Simulation summary

With GGA-PBEsol, we obtain for Sc4Ag2MgCu (Amm2, orthorhombic) ((1,1) superlattice) a density of states within about 0.4 eV of the Fermi level of 0.938 states/eV per atom. With GGA-PBEsol, we obtain for CaPdAlSi (R3m) a density of states within about 0.4 eV of the Fermi level of 0.442 states/eV per atom. With GGA-PBEsol, we obtain for delafossite CuAlO2 (R-3m) a volume of 10 Å³ per atom. In experiments on it, the volume is 10.04 Å³/atom (diffraction). Calculations on an isolated sheet of Sb2S2Te (bilayer, parallel stacking, S over Te) with r2SCAN+rVV10 yield an ionization energy of 6.0 eV. Calculations on Ag2AuIn (P3m1) with GGA-PBEsol yield a density of states within about 0.4 eV of the Fermi level of 0.243 states/eV per atom. With r2SCAN meta-GGA, we obtain for Al3BiTe2 (I4/mmm, tetragonal) a formation energy of -0.1 eV per atom. Calculations on Ta3Ga (Cmcm, orthorhombic) with PET-OMAD-S (machine-learned potential) yield an elastic Debye temperature of 278.0 K. With r2SCAN meta-GGA, we obtain for Nb2NiRu (Pmma, orthorhombic) ((2,2) superlattice) a density of 9.629 g/cm³, a mean distance to the nearest neighbour of 2.685 Å, a lattice constant a of 4.003 Å, a lattice constant b of 3.669 Å, a lattice constant c of 8.116 Å and a mean distance from Ru to its 14 nearest neighbours of 2.923 Å. Calculations on Cs3RbK2Bi2 (P3m1, trigonal) with PET-OMAD-S (machine-learned potential) yield a volume of 50 Å³ per atom. With HSE06 hybrid DFT, we obtain for MgSnO3 (magnesium metastannate) (Cmcm, orthorhombic) a median energy of the optical transitions of 11.09 eV. With PET-OMat-S (machine-learned potential), we obtain for Hf2AuIn (I4/mmm, tetragonal) a formation energy of -0.3 eV per atom. Calculations on BaSrAu2Si2 (P-6m2, hexagonal) ((2,2) superlattice) with MS-PBEl yield a density of states within about 0.4 eV of the Fermi level of 0.554 states/eV per atom.